Calculated properties

## Ca4Ag16BiSb3 (space group #215)
DFT-r2SCAN results
cell volume per atom: 21.1 Å³ per atom

## La3Rh2NiSn3 (space group P-62m)
PET-OMat-S (machine-learned potential) results
cell volume per atom: 22.9 Å³ per atom

## ordered Mg0.5Cd0.5S0.5Te0.5 (space group #160)
PET-MAD-S 1.6+D3(BJ) (machine-learned potential) results
cell volume per atom: 28.4 Å³ per atom

## SiSnBi (space group #8)
DFT-PBEsol results
cell volume per atom: 24.5 Å³ per atom

## Ba2CuO3 (space group #71)
r²SCAN+rVV10 results
cell volume per atom: 16.8 Å³ per atom

## CaCu2Zn2 (space group #139)
DFT-r2SCAN results
cell volume per atom: 17.3 Å³ per atom

## Zn2NH (space group #70)
DFT-r2SCAN results
cell volume per atom: 10.3 Å³ per atom

## MgAl2Te4 (space group Ama2)
DFT-HSE06 results
cell volume per atom: 32.8 Å³ per atom

## AuAg4Sn (space group Amm2)
DFT-PBEsol results
cell volume per atom: 17.8 Å³ per atom

## ordered Sr0.75Ca0.25ZrO3 (space group #6)
DFT-PBEsol results
cell volume per atom: 13.5 Å³ per atom

## LaRuIrAsP (space group C2221)
MACE-MPA-0 (machine-learned potential) results
remark: doubtful: it relaxed to a cell whose proportions differ from the given one's by over 8%
cell volume per atom: 18.1 Å³ per atom

## GdNi3PdIn (space group #160)
SevenNet-0 (machine-learned potential) results
cell volume per atom: 15.7 Å³ per atom

## MgNiO2 (space group #187)
SevenNet-0 (machine-learned potential) results
cell volume per atom: 11.5 Å³ per atom

## Y3Cu3PdGa4 (space group #44)
DFT-PBEsol results
cell volume per atom: 17.7 Å³ per atom

## Ti4VPd3 (space group P4/mmm)
DFT-r2SCAN results
cell volume per atom: 15.3 Å³ per atom

## Ba2ZnSeO6 (space group #225)
DFT-r2SCAN results
cell volume per atom: 12.7 Å³ per atom

## Mn2FePtPd8 (space group Cm)
DFT-r2SCAN results
cell volume per atom: 14.7 Å³ per atom

## ordered Zn0.75Cd0.25S0.25Te0.75 (space group #160)
DFT-HSE06 results
cell volume per atom: 28.0 Å³ per atom

## Au2Cu2Sn3Bi (space group #156)
DFT-r2SCAN results
cell volume per atom: 21.5 Å³ per atom

## CaNiSb2 (space group #129)
SevenNet-0 (machine-learned potential) results
cell volume per atom: 23.4 Å³ per atom

## Ta2AuAl (space group #99)
EAM (force field) results
remark: doubtful: it relaxed to a cell whose proportions differ from the given one's by over 8%
cell volume per atom: 17.6 Å³ per atom

## ordered Na0.5Li0.5VSe0.25S1.75 (space group #8)
MACE-MPA-0 (machine-learned potential) results
cell volume per atom: 16.4 Å³ per atom

## CsSn2Br5 (space group #140)
DFT-HSE06 results
cell volume per atom: 36.9 Å³ per atom
lab value: volume 34.36 Å³/atom (diffraction)

## ordered Ba0.5Sr0.5SnO2 (space group #25)
DFT-r2SCAN results
cell volume per atom: 22.8 Å³ per atom

## ordered Ba0.5Sr0.25Ca0.25 (space group #216)
r²SCAN+SOC results
cell volume per atom: 56.2 Å³ per atom

## HfWSi (space group #62)
DFT-PBEsol results
cell volume per atom: 16.3 Å³ per atom

## CuCdHgAlSe4 (space group #82)
DFT (LDA) results
cell volume per atom: 23.8 Å³ per atom

## BaLaCo2O5 (space group #123)
DFT-PBEsol results
remark: doubtful
cell volume per atom: 12.4 Å³ per atom

## Ni2Pd2Au3In2 (space group #8)
SOGGA results
cell volume per atom: 15.4 Å³ per atom

## MgTi2C (space group #160)
DFT-r2SCAN results
cell volume per atom: 15.5 Å³ per atom

## Sc3Au2Ga4 (space group C2/m)
PET-MAD-S 1.6 (machine-learned potential) results
cell volume per atom: 18.3 Å³ per atom

## Ag2S (space group P212121)
DFT-r2SCAN results
cell volume per atom: 18.3 Å³ per atom
lab value: Ag2S (P21/c): volume 18.93 Å³/atom (diffraction)